First-principles data

Compound  Space group  measured  Theory  Result
MnFe2F9  P4/mmm  -  PBE  mean atomic volume 14.7 A^3/atom
thorium oxide difluoride  No. 6  ThOF2 (phase not stated): density 9.1 g/cm³  r²SCAN  ρ 7.65 g/cc; energy relative to competing phases 68 meV per atom; cohesive energy 6.92 eV atom⁻¹
Ag1 F3 Ni1  No. 167  -  r²SCAN  largest atomic magnetic moment 1.69 Bohr magnetons; spontaneous magnetization 0.00 T; min(E_non-FM) − EFM -84.8 meV per magnetic atom
magnesium dioxide  No. 205  MgO2 (Pa-3): optical gap 4.41 eV (nanostructure, UV-Vis absorption)  HSE06  calculated bandgap 6.56 eV
Cr1 La1 Na1 O6 Os1  No. 4  -  r2SCAN+U  ρ 7.17 g/cc; energy relative to competing phases 16 meV per atom
diiridium trisulfide  No. 60  -  r2SCAN+rVV10  mean atomic volume 15.7 A^3/atom
Cs3OCl  Cmcm  -  r²SCAN  ρ 4.27 g/cc; energy relative to competing phases 31 meV per atom; cohesive energy 2.80 eV atom⁻¹
Ag1 Cl1 O4 Pb4  No. 85  -  PBE  net magnetic moment μ 0.00 Bohr magnetons per atom
nickel cyanamide  No. 166  -  r²SCAN  calculated minimum direct band gap 2.06 eV
Al1 Lu3 Pt5  No. 189  -  PBE  ρ 15.06 g/cc; energy relative to competing phases 10 meV per atom; cohesive energy 6.03 eV atom⁻¹; density of states at the Fermi level 0.57 per eV per atom
Li1 Mg1 Pd1 Sn1  No. 216  volume 16.54 Å³/atom (diffraction)  PBE  mean atomic volume 17.3 A^3/atom
As1 Cu1 F5  No. 4  -  r²SCAN  ρ 3.87 g/cc; energy relative to competing phases 22 meV per atom; cohesive energy 3.66 eV atom⁻¹